r2SCAN+SOC run on Pt4TiZr2Si4 (space group No. 71) finished: computed E_gap = 0.00 eV
HSE06 run on Nb2Ti3V4 (space group P-3m1), +2% biaxial strain in the (0001) plane finished: DOS within ~0.2 eV of EF = 0.631 states/eV per atom, total energy per atom referenced to zero strain = 11.41 meV per atom, mean in-plane stress σ∥ (positive = tensile) = 5.839 GPa
HSE12s run on kesterite Cu2ZnGeS4 (space group I-4) finished: bulk modulus = 74 GPa
PBEsol run on MgAu2GeS4 (space group No. 31) finished: cell volume per atom = 21.5 Å3/atom
MACE-MPA-0 (machine-learned potential) run on Zn6Gd2Ca (space group No. 191) finished: lowest optical phonon frequency at Γ (imaginary shown as negative) = 63.94 cm⁻¹
HSE06 run on fluorite-type magnesium hydride finished: computed E_gap = 0.00 eV
PET-OMAD-S (machine-learned potential) run on Pb3ZnLa5 (space group No. 193), (0001)-plane biaxial strain: +1.6%, cell clamped out of plane finished: total energy per atom referenced to zero strain = 5.492 meV per atom, mean in-plane stress σ∥ (positive = tensile) = 1.737 GPa
SCAN run on In2GaPBi2 (space group No. 119), +2.4% [001]/[110] shear strain finished: computed E_gap = 0.00 eV
SCAN+rVV10 run on IrSeF (space group No. 156) finished: ΔEf = -0.82 eV atom⁻¹
r2SCAN+D3(BJ) run on ZrP2O6H2 (space group P-3m1) finished: cell volume per atom = 12.3 Å3/atom; vs experiment: volume = 12.89 Å³/atom (diffraction)
HSE06+D3(BJ) run on Sn4Se5S3 (space group Pm) (remark: doubtful) finished: electron band mass = 0.50 m0
HSE06 run on Sr2CdPBi (space group No. 36) finished: strong-absorption edge at α = 10 × 10⁴ cm⁻¹ = 2.089 eV, reflectance (589 nm) = 37.16 %, real refractive index (589 nm) = 4.062, k at 589 nm = 0.480, real refractive index (193 nm) = 1.115, k at 193 nm = 1.864